First-principles data

Task: estimate the hybrid DFT (HSE06) result for hexagonal ordered In1.5Al0.5O3 (P-6m2).
Answer: theoretical Eg 2.79 eV

Q: What does DFT (LDA) give for the trigonal Zn3MgSSe3(11-20) surface (P3m1) (9.9 Å thick film) (remark: doubtful: it includes the strain energy of another functional's geometry)?
A: The surface energy σ is 0.45 J m⁻².

Task: estimate the BEEF-vdW result for the hexagonal ZnV2N(10-10) surface (P6_3/mmc) (12.4 Å thick film) (remark: doubtful: it includes the strain energy of another functional's geometry).
Answer: surface energy σ 2.41 J m⁻²

Task: estimate the DFT-PBEsol result for the (10-10) surface of CaPtGe (P-62m) (12.1 Å film).
Answer: WF 2.85 eV

Experimentally, TaS2 (Fmm2) has a volume of 35.06 Å³/atom (diffraction).
Task: estimate the r²SCAN+D3(BJ) result for 4Hb-TaS2 (P63/mmc).
Answer: average volume per atom 19.1 Å^3/atom

Task: estimate the DFT (r2SCAN) result for the (001) surface of Pb4S3Se (P21/m) (11.9 Å film).
Answer: surface energy σ 0.17 J m⁻²

Q: What does DFT (r2SCAN) give for triclinic InAlOs2O8 (P-1)?
A: The crystal density is 8.277 g/cc, the mean nearest-neighbour distance is 1.934 Å, the lattice parameter along the a axis is 4.616 Å, the lattice constant b is 5.510 Å, the c-axis length is 5.515 Å and the mean Al–neighbor distance (6 nearest neighbors) is 1.925 Å.

Q: What does DFT-PBEsol give for monoclinic Nb2Ta2HfC5 (C2/m)?
A: The E_form is -0.74 eV per atom.

Experiment gives TiO2 (anatase, I41/amd) a band gap of 3.2 eV.
Task: estimate the DFT (LDA) result for ramsdellite titania.
Answer: theoretical Eg 2.54 eV

Task: estimate the mTASK result for the tetragonal SnMgNa2Se4(100) surface (I-4) (10.3 Å thick film).
Answer: ionization potential (IP) 6.24 eV

Q: What does DFT (r2SCAN) give for a neutral rhodium-on-zinc antisite (next to 4 Rh and 8 Zn) in monoclinic Zn5Cu2Rh (C2/m) (calculated in a cell of 32 atoms)?
A: The DOS within ~0.4 eV of EF is 0.272 states/eV per atom.

Q: What does DFT (r2SCAN) give for a neutral Ga vacancy in CoGa2Al6 (P31m) (54-atom cell, from the pure elements) (remark: doubtful)?
A: The E_f is 1.58 eV.

Q: What does MACE-MPA-0+D3(BJ) (machine-learned potential) give for a sheet of monoclinic SbS2 (C2/m) (thickness 1 layer)?
A: The cleavage energy Ecl is 0.52 J m⁻².

Task: estimate the DFT (LDA) result for rhombohedral SnFe2ScO6 (R3).
Answer: DOS within ~0.4 eV of EF 0.706 states/eV per atom, electron spin polarization in an energy window around EF 2.11 % and max. atomic spin moment ms 3.517 μB

Task: estimate the SevenNet-l3i5+D3(BJ) (machine-learned potential) result for rhombohedral ordered Ta0.25Nb1.75O3 (R3).
Answer: E_form -2.29 eV per atom

Q: What does DFT-PBEsol give for monoclinic Cu2Y2Ge (C2/m)?
A: The average volume per atom is 18.9 Å^3/atom.

Task: estimate the hybrid DFT (HSE06) result for sulfur at the oxygen position (site 3 of 3) in monoclinic Ba6O5F (C2/m) (on 1 of 15 sublattice sites).
Answer: DOS within ~0.4 eV of EF 0.176 states/eV per atom

Q: What does DFT-PBEsol give for the tetragonal Bi2HgSn2(100) surface (P4/mbm) (12.9 Å thick film)?
A: The surface energy σ is 0.32 J m⁻².

Task: estimate the sX-LDA result for rinneite FeNaK3Cl6 (remark: doubtful: the cell's symmetry or starting geometry may have kept it from a lower structure).
Answer: theoretical largest gap near EF 3.722 eV and theoretical energy separation between the highest filled and lowest empty states 3.722 eV

Q: What does DFT-PBEsol give for Hf6ZnSn2 (P-62m)?
A: The C33 is 154.9 GPa, the C44 is 84.01 GPa, the ν_VRH is 0.276, the isotropic aggregate VP is 4.159 km/s, the polycrystalline shear wave velocity is 2.313 km/s and the θD from the mean sound velocity is 279.2 K.

Q: What does PBEsol+D3(BJ) give for tetragonal AlAu8 (I4/mmm)?
A: The theoretical Eg is 0.00 eV.

Q: What does HSEsol give for the (0001) surface of Co4Ni3 (P63/m) (9.9 Å film) (remark: doubtful: it includes the strain energy of another functional's geometry)?
A: The surface energy σ is 1.90 J m⁻².

Q: What does r²SCAN+rVV10 give for arsenic at the tellurium position (site 2 of 3) in hexagonal molybdenum(IV) telluride (MoTe2) (P-6m2) (As doping level: 16.7%)?
A: The lattice parameter along the a axis is 3.538 Å, the c-axis length is 20.77 Å, the average distance from the dopant site to its 3 nearest neighbors is 2.497 Å and the volume change per atom is -5.765 %.

Task: estimate the N12 result for a neutral calcium-on-molybdenum antisite in tetragonal Mo2CaGe2C (P4/mmm) (calculated in a cell of 24 atoms).
Answer: DOS within ~0.4 eV of EF 0.478 states/eV per atom

Q: What does DFT (r2SCAN) give for N substituting for C in TiV2C2 (Immm) (25% N)?
A: The DOS within ~0.4 eV of EF is 0.423 states/eV per atom.

Task: estimate the r²SCAN+D3(BJ) result for the (001) surface of monoclinic bismuth tetroxide (BiO2) (C2/c) (14.6 Å thick film).
Answer: surface energy σ 1.48 J m⁻²

Q: What does vdW-DF-C09 give for the neutral copper vacancy in tetragonal AlCuTi (I4mm) (calculated in a cell of 27 atoms)?
A: The DOS within ~0.4 eV of EF is 0.760 states/eV per atom.

Q: What does r²SCAN+SOC give for the neutral carbon vacancy in hexagonal InSc4GeC2 (P-6m2) (calculated in a cell of 32 atoms)?
A: The DOS within ~0.4 eV of EF is 0.385 states/eV per atom.

Task: estimate the hybrid DFT (HSE06) result for strontium at the yttrium position in tetragonal YLa4Mg3 (P4/mmm) (on 1 of 4 sublattice sites).
Answer: substitutional energy 0.42 eV

Q: What does DFT-PBEsol give for the neutral rhodium vacancy (site 3 of 3) in rhombohedral Rh9La2Sr (R-3m) (36-atom simulation cell, with respect to the elemental phases)?
A: The E_f is 1.70 eV.

Task: estimate the DFT-PBEsol result for rhombohedral Ni2Pt2Fe (R3m).
Answer: E_form -0.03 eV per atom

Q: What does DFT-PBEsol give for cubic Ta3Sr4LiO12 (Im-3m)?
A: The E_form is -3.01 eV per atom.